With r²SCAN, we obtain for ordered Hf$_{0.25}$Zr$_{0.5}$Ti$_{0.25}$O$_{2}$ (space group P$\bar{4}$2m) (-1% biaxial strain in the (100) plane) a lattice constant c of 5.012 Å, a density of 6.933 g/cm³, a mean distance to the nearest neighbour of 1.985 Å, a shortest distance from Zr to its first shell of neighbours of 2.083 Å, a longest distance from Zr to its first shell of neighbours of 2.336 Å and a strain normal to the (100) plane of 0.799 %.

With r²SCAN, we obtain for HfFeGa$_{5}$ intermetallic (space group P4/mmm) (-3.6% uniaxial strain along [100]) a lattice constant c of 6.724 Å, a density of 8.973 g/cm³, a mean distance to the nearest neighbour of 2.511 Å, a shortest distance from Ga to its first shell of neighbours of 2.361 Å, a longest distance from Ga to its first shell of neighbours of 2.911 Å and a mean transverse strain of 0.878 %.

Calculations on RbNa$_{2}$As (rubidium sodium arsenide) (space group R$\bar{3}$m) with HSE (remark: doubtful: two programs disagree under PBEsol) yield a lattice constant c of 17.19 Å.

With r2SCAN+rVV10, we obtain for Ge1 P1 (space group P$\bar{3}$m1) (remark: doubtful) a lattice constant c of 7.586 Å.

Calculations on TaPt8 (space group I4/mmm) (-0.8% uniaxial strain along [100]) with r²SCAN yield a lattice constant c of 3.945 Å, a density of 20.89 g/cm³, a mean distance to the nearest neighbour of 2.737 Å, a shortest distance from Pt to its first shell of neighbours of 2.710 Å, a longest distance from Pt to its first shell of neighbours of 2.875 Å and a mean transverse strain of 0.284 %.

Calculations on tetragonal PbTiO$_{3}$ (space group P4mm) (-2% uniaxial strain along [100]) with r²SCAN (remark: doubtful: two programs disagree under PBEsol) yield a lattice constant c of 4.598 Å. In experiments on unstrained PbTiO3 (P4mm), a = 3.899, c = 4.167 Å (158 K, diffraction).

Calculations on B2 Ge1 Mg1 O6 (space group R$\bar{3}$) (+4.5% biaxial strain in the (11-20) plane) with r²SCAN yield a lattice constant c of 15.05 Å, a density of 3.820 g/cm³, a mean distance to the nearest neighbour of 1.506 Å, a shortest distance from B to its first shell of neighbours of 1.376 Å, a longest distance from B to its first shell of neighbours of 1.390 Å and a strain normal to the (11-20) plane of -1.785 %.

With r²SCAN, we obtain for NiAu intermetallic (space group P4/nmm) (remark: doubtful: two programs disagree under PBEsol) a lattice constant c of 7.021 Å and a longest distance from Ni to its first shell of neighbours of 3.067 Å.

Calculations on LaAuGa$_{6}$ intermetallic (space group P4/mmm) (+1% biaxial strain in the (100) plane) with r²SCAN yield a lattice constant c of 7.787 Å, a density of 7.895 g/cm³, a mean distance to the nearest neighbour of 2.660 Å, a shortest distance from Au to its first shell of neighbours of 2.630 Å, a longest distance from Au to its first shell of neighbours of 2.658 Å and a strain normal to the (100) plane of -1.230 %.

With r²SCAN, we obtain for As4 B4 In1 N1 (space group R3m) (+2.4% biaxial strain in the (10-10) plane) a lattice constant c of 43.17 Å, a density of 5.308 g/cm³, a mean distance to the nearest neighbour of 1.990 Å, a shortest distance from B to its first shell of neighbours of 1.553 Å, a longest distance from B to its first shell of neighbours of 2.119 Å and a strain normal to the (10-10) plane of -0.804 %.

With r²SCAN, we obtain for Y$_{2}$BiO$_{2}$ (yttrium bismuth oxide) (space group I4/mmm) (-2.4% biaxial strain in the (100) plane) a lattice constant c of 13.17 Å, a density of 7.075 g/cm³, a mean distance to the nearest neighbour of 2.460 Å, a shortest distance from Y to its first shell of neighbours of 2.198 Å, a longest distance from Y to its first shell of neighbours of 2.239 Å and a strain normal to the (100) plane of 2.198 %. When unstrained Y2BiO2 (I4/mmm) is measured, c = 13.25 Å (powder).

With r²SCAN, we obtain for rhombohedral KNbO3 (space group R3m) (+1.5% uniaxial strain along [1-100]) a lattice constant c of 6.977 Å, a density of 4.566 g/cm³, a mean distance to the nearest neighbour of 2.060 Å, a shortest distance from Nb to its first shell of neighbours of 1.856 Å, a longest distance from Nb to its first shell of neighbours of 2.250 Å and a mean transverse strain of -0.421 %. Measurements on unstrained KNbO3 (perovskite type) find a density of 4.62 g/cm³ (X-ray cell volume).